First-principles data

cubic Li₃PS₄ (P4̄3m, #215) by PET-OMAD-S (machine-learned potential) → atomic volume 26 A^3/atom
Sc2PBi (P63/mmc) by r2SCAN+SOC → atomic volume 23 A^3/atom
trigonal ZnSiN₂ (P3m1, #156), at 3 GPa by PET-MAD-S 1.6 (machine-learned potential) → atomic volume 10 A^3/atom
orthorhombic CaLaIn₄ (Imm2, #44), -2% uniaxial strain along [100] by PET-MAD-S 1.6 (machine-learned potential) → atomic volume 27 A^3/atom
cubic Ti₂NbAu (Fm3̄m, #225) by HSE → atomic volume 16 A^3/atom
monoclinic AgAu₂TeSe₃I (Cm, #8), -1.5% uniaxial strain along [001] by r2SCAN+SOC → atomic volume 29 A^3/atom
2H-WTe₂ by DFT-LDA → atomic volume 24 A^3/atom
2H-TaSe₂ by rVV10 → atomic volume 23 A^3/atom [expt.: volume 21.58 Å³/atom (diffraction)]